Calculated properties

crystal  symmetry  case  method  remark  result  measured
KNaLi2Se2  P4mm  -  PBE+D3(BJ)  -  c33 40.61 GPa; c44 12.79 GPa; νH 0.272; polycrystalline longitudinal sound velocity 4.145 km s⁻¹; speed of sound (shear waves, polycrystal) 2.321 km s⁻¹; Debye characteristic temperature from elastic data 277.0 K  -
tetragonal PbTiO3  P4mm  -  PBE  -  c33 45.25 GPa; c44 34.12 GPa; νH 0.251; polycrystalline longitudinal sound velocity 4.010 km s⁻¹; speed of sound (shear waves, polycrystal) 2.313 km s⁻¹; Debye characteristic temperature from elastic data 316.8 K  C33 = 105 GPa (single crystal, Brillouin scattering), C44 = 65 GPa (perovskite, 300 K, Brillouin scattering), Poisson's ratio = 0.2 (perovskite, ceramic, approximate), Debye temperature = 337 K (polycrystal, calorimetric, specific heat)
YSc2InAs4  No. 139  -  PBEsol  -  c33 154.4 GPa; c44 31.18 GPa; νH 0.284; polycrystalline longitudinal sound velocity 4.942 km s⁻¹; speed of sound (shear waves, polycrystal) 2.715 km s⁻¹; Debye characteristic temperature from elastic data 322.3 K  -
TaWMoN3  R3  -  PBE  -  c33 724.8 GPa; c44 145.4 GPa; νH 0.276; polycrystalline longitudinal sound velocity 6.716 km s⁻¹; speed of sound (shear waves, polycrystal) 3.738 km s⁻¹; Debye characteristic temperature from elastic data 566.2 K  -
ordered Al0.5Ga0.5P  No. 156  -  r2SCAN+rVV10  -  c33 196.1 GPa; c44 42.60 GPa  -
ordered InGa0.5Al0.5O3  No. 187  -  PBEsol  -  c33 297.7 GPa; c44 102.1 GPa; νH 0.311; polycrystalline longitudinal sound velocity 6.957 km s⁻¹; speed of sound (shear waves, polycrystal) 3.647 km s⁻¹; Debye characteristic temperature from elastic data 542.2 K  -
wurtzite zinc monoxide  No. 186  -  revPBE+D3(BJ)  -  c33 200.7 GPa; c44 32.10 GPa; νH 0.374; polycrystalline longitudinal sound velocity 5.705 km s⁻¹; speed of sound (shear waves, polycrystal) 2.561 km s⁻¹; Debye characteristic temperature from elastic data 374.0 K  C33 = 210.9 GPa (single crystal, 300 K), C44 = 42.5 GPa (hexagonal (6mm), single crystal), Poisson's ratio = 0.358 (single crystal), longitudinal speed of sound = 6350 m/s, transverse speed of sound = 2.84 km/s (293 K), Debye temperature = 440 K (calorimetric, adiabatic calorimetry below 20 K)
WSiAs  P4/nmm  -  PBE  -  c33 280.1 GPa; c44 94.98 GPa; νH 0.291; polycrystalline longitudinal sound velocity 5.231 km s⁻¹; speed of sound (shear waves, polycrystal) 2.840 km s⁻¹; Debye characteristic temperature from elastic data 377.1 K  -
trigonal elemental selenium  No. 154  -  PBE+D3  doubtful: it relaxed to a cell whose proportions differ from the given one's by over 8%  c33 88.06 GPa; c44 28.62 GPa; νH 0.194  C33 = 76.1 GPa (trigonal, single crystal, 298 K), C44 = 14.9 GPa (hexagonal, single crystal, 300 K), Poisson's ratio = 0.27 (trigonal, isotropic value calculated from elastic data)
TiSnSe4  No. 156  -  r2SCAN+rVV10  -  c33 33.56 GPa; c44 7.15 GPa; νH 0.261  -
Hf2ZrSSe5  No. 156  -  PBE+D3(BJ)  -  c33 46.30 GPa; c44 13.85 GPa  -
LuBiAl2O6  P4/mmm  -  LDA  -  c33 394.8 GPa; c44 152.4 GPa  -
RbSnBr2I  P4/mmm  -  PBE+D3(BJ)  -  c33 46.60 GPa; c44 3.90 GPa  -
YGaN2  No. 156  -  PBEsol  -  c33 180.7 GPa; c44 29.95 GPa; νH 0.368; polycrystalline longitudinal sound velocity 5.800 km s⁻¹; speed of sound (shear waves, polycrystal) 2.652 km s⁻¹; Debye characteristic temperature from elastic data 364.1 K  -
NaLaTi2O6 (sodium lanthanum titanate)  No. 123  at 12 GPa  PBE  -  c33 391.8 GPa; c44 84.50 GPa  -
ordered In0.5Ga0.5P  No. 115  on the lattice of InGaAs2  PBEsol  -  c33 80.15 GPa; c44 44.19 GPa; νH 0.166; polycrystalline longitudinal sound velocity 4.744 km s⁻¹; speed of sound (shear waves, polycrystal) 3.003 km s⁻¹; Debye characteristic temperature from elastic data 334.8 K  -
YAlN2  P4/mmm  -  r2SCAN  -  c33 363.7 GPa; c44 159.3 GPa; νH 0.197; polycrystalline longitudinal sound velocity 8.763 km s⁻¹; speed of sound (shear waves, polycrystal) 5.380 km s⁻¹; Debye characteristic temperature from elastic data 770.4 K  -
TaW3S8  No. 187  -  GFN1-xTB (tight binding)  -  c33 85.90 GPa; c44 7.45 GPa; νH 0.292  -
NaAsSSe  No. 160  -  PBE  -  c33 69.05 GPa; c44 22.08 GPa; νH 0.256; polycrystalline longitudinal sound velocity 4.504 km s⁻¹; speed of sound (shear waves, polycrystal) 2.580 km s⁻¹; Debye characteristic temperature from elastic data 304.2 K  -
Cd2ZnS3  P3m1  on the lattice of Cd2ZnSe3  PBE  -  c33 67.70 GPa; c44 18.00 GPa; νH 0.227; polycrystalline longitudinal sound velocity 3.741 km s⁻¹; speed of sound (shear waves, polycrystal) 2.223 km s⁻¹; Debye characteristic temperature from elastic data 242.8 K  -
Sn3CGe2  No. 119  -  LDA  -  c33 106.5 GPa; c44 45.15 GPa  -
ordered Mg0.2Hg0.8S  No. 119  on the lattice of CdHg4S5  r2SCAN  -  c33 63.57 GPa; c44 25.07 GPa; νH 0.357; polycrystalline longitudinal sound velocity 3.443 km s⁻¹; speed of sound (shear waves, polycrystal) 1.625 km s⁻¹; Debye characteristic temperature from elastic data 184.1 K  -
S (elemental sulfur)  No. 154  -  PBEsol  -  c33 119.6 GPa; c44 8.57 GPa  -
BaCd2P2  P-3m1  -  r2SCAN  -  c33 101.0 GPa; c44 31.72 GPa; νH 0.245; polycrystalline longitudinal sound velocity 4.348 km s⁻¹; speed of sound (shear waves, polycrystal) 2.528 km s⁻¹; Debye characteristic temperature from elastic data 282.6 K  -
layered LiCoO2  R-3m  -  revPBE  -  c33 209.6 GPa; c44 55.84 GPa; νH 0.251; polycrystalline longitudinal sound velocity 7.246 km s⁻¹; speed of sound (shear waves, polycrystal) 4.179 km s⁻¹; Debye characteristic temperature from elastic data 678.5 K  Poisson's ratio = 0.24 (pulse-echo ultrasound), longitudinal speed of sound = 6.961 km/s (polycrystal, 95% dense, ultrasonic pulse-echo), transverse speed of sound = 4.09 km/s (roughly, at 95% of full density, by pulse-echo ultrasound, on a textured polycrystal)
ThNi4Al8  No. 139  -  r2SCAN  -  c33 261.8 GPa; c44 78.01 GPa; νH 0.228; polycrystalline longitudinal sound velocity 6.576 km s⁻¹; speed of sound (shear waves, polycrystal) 3.905 km s⁻¹; Debye characteristic temperature from elastic data 526.8 K  -
Sn2GeSi  P-4m2  -  r2SCAN+rVV10  -  c33 99.39 GPa; c44 48.93 GPa; νH 0.240; calculated Vickers hardness (empirical relation) 5.915 GPa; polycrystalline longitudinal sound velocity 4.762 km s⁻¹; speed of sound (shear waves, polycrystal) 2.785 km s⁻¹  -
beta-Cu2HgI4  I-42m  -  PBEsol  -  c33 25.02 GPa; c44 11.11 GPa; νH 0.302; polycrystalline longitudinal sound velocity 2.325 km s⁻¹; speed of sound (shear waves, polycrystal) 1.239 km s⁻¹; Debye characteristic temperature from elastic data 130.4 K  -
Y3AlN4  No. 156  on the lattice of In3AlN4  PBEsol  -  c33 250.8 GPa; c44 12.91 GPa; νH 0.445; polycrystalline longitudinal sound velocity 6.619 km s⁻¹; speed of sound (shear waves, polycrystal) 2.079 km s⁻¹; Debye characteristic temperature from elastic data 291.1 K  -
CdZn2Te3  No. 156  -  r2SCAN  -  c33 88.11 GPa; c44 17.84 GPa; νH 0.305; polycrystalline longitudinal sound velocity 3.594 km s⁻¹; speed of sound (shear waves, polycrystal) 1.903 km s⁻¹; Debye characteristic temperature from elastic data 202.8 K  -
trigonal tellurium  -  -  PBE  -  c33 65.53 GPa; c44 30.39 GPa; νH 0.213; polycrystalline longitudinal sound velocity 2.624 km s⁻¹; speed of sound (shear waves, polycrystal) 1.584 km s⁻¹; Debye characteristic temperature from elastic data 160.0 K  C33 = 70 GPa (trigonal, single crystal), C44 = 30.94 GPa (single crystal), Poisson's ratio = 0.33 (hexagonal), longitudinal speed of sound = 2610 m/s, transverse speed of sound = 1.41 km/s (polycrystal, 98% dense, ultrasonic pulse-echo), Debye temperature = 152 K (calorimetric, handbook value)
ordered Ge0.25Si0.75  No. 115  -  PBEsol  -  c33 141.6 GPa; c44 70.01 GPa  -